First-principles data

trigonal CdHgTe$_{2}$ (cadmium mercury telluride) [P3m1], (11$\bar{2}$0)-oriented surface, slab thickness = 11.5 Å; r2SCAN+rVV10; calculated smallest direct gap: 1.211 eV
tetragonal Cu$_{2}$SrSiS$_{4}$ [I$\bar{4}$2m]; HSE03; calculated smallest direct gap: 2.410 eV; vs measured: Cu2SrSiS4 (P31): smallest direct gap 3.4 eV (powder, diffuse reflectance)
orthorhombic Mg$_{2}$ZnO$_{3}$ (magnesium zinc oxide) [Ama2], (010)-oriented surface, slab thickness = 11.9 Å; HSE; calculated smallest direct gap: 3.744 eV
tetragonal Pb$_{3}$SeTe$_{2}$(110) surface [P4/nmm], slab thickness = 9.6 Å; GGA-PBEsol; calculated smallest direct gap: 0.623 eV
tetragonal NaMg$_{2}$AlS$_{4}$ (sodium magnesium aluminum sulfide) [I$\bar{4}$2m], (100)-oriented surface, slab thickness = 6.0 Å; HSE; calculated smallest direct gap: 2.937 eV
monoclinic AlGa$_{4}$N$_{3}$P$_{2}$(100) surface [C2], slab thickness = 11.5 Å; HSE; calculated smallest direct gap: 1.135 eV
monoclinic Ti$_{2}$Te$_{3}$ (titanium telluride) [C2/m], (100)-oriented surface, slab thickness = 18.0 Å; HSE (remark: doubtful); calculated smallest direct gap: 0.428 eV
rhombohedral Al$_{4}$GaN$_{2}$As$_{3}$(11$\bar{2}$0) surface [R3m], slab thickness = 3.7 Å; HISS (remark: doubtful: the cells may differ in a second way, such as a distortion that only some of them made, so their differences needn't come from the stated change); calculated smallest direct gap: 2.820 eV
Mg2CdHgTe4 [P3m1]; SOGGA; calculated smallest direct gap: 0.531 eV
hexagonal PbAt$_{2}$ [P6$_{3}$mc], free-standing 2D crystal, thickness of 4 layers; SCAN; calculated smallest direct gap: 1.863 eV
cubic K$_{2}$NaIrH$_{6}$ (potassium sodium iridium hydride) [Fm$\bar{3}$m], (110)-oriented surface, slab thickness = 8.5 Å; HISS; calculated smallest direct gap: 3.590 eV
K2NaGaAs2, (010) film, about 7 Å thick; HSE; calculated smallest direct gap: 1.266 eV
orthorhombic Ag$_{2}$BaSiSe$_{2}$Te$_{2}$ [Fmm2]; HSE; calculated smallest direct gap: 1.443 eV
tetragonal GeSi$_{3}$(110) surface [I$\bar{4}$2d], 15.5 Å thick hydrogen-passivated film; r²SCAN; calculated smallest direct gap: 1.076 eV
monoclinic SnHf$_{4}$Se$_{9}$Te [Cm], free-standing 2D crystal, 1 layer thick; optPBE-vdW (remark: doubtful: the gap is so narrow that the bands may be crossed or inverted); calculated smallest direct gap: 0.479 eV
tetragonal Ga$_{2}$GeSe(110) surface [I$\bar{4}$2d], slab thickness = 8.1 Å; GGA-PBEsol; calculated smallest direct gap: 0.974 eV
rhombohedral SrTl$_{2}$O$_{2}$ (strontium thallium oxide) [R$\bar{3}$m], free-standing 2D crystal, thickness of 2 layers; LDA (VWN); calculated smallest direct gap: 2.073 eV
KScSe$_{2}$ (potassium scandium selenide), (11$\bar{2}$0)-oriented slab, ~14 Å thick, indexed on the ordered crystal's axes, outermost K replaced by Rb; LDA; calculated smallest direct gap: 1.291 eV
RbLiBr2 [Immm], (100) surface, 8.5 Å film; GGA-PBEsol; calculated smallest direct gap: 3.996 eV
hexagonal LiBa$_{2}$CuP$_{2}$ (lithium barium copper phosphide) [P$\bar{6}$m2], (11$\bar{2}$0)-oriented surface, slab thickness = 8.6 Å; HISS; calculated smallest direct gap: 1.653 eV
TaIrGe [F-43m], (110) surface, 12.6 Å film; HSE; calculated smallest direct gap: 0.287 eV
Hf3S2Se3Te [Cm], sheet, 1 layer; LDA (remark: doubtful: the gap is so narrow that the bands may be crossed or inverted); calculated smallest direct gap: 0.274 eV
rhombohedral LaCaAsSe(11$\bar{2}$0) surface [R3m], slab thickness = 12.8 Å; r²SCAN; calculated smallest direct gap: 1.128 eV
ScHfTaO6 [P42nm], (100) surface, 7.2 Å film; HSEsol; calculated smallest direct gap: 5.116 eV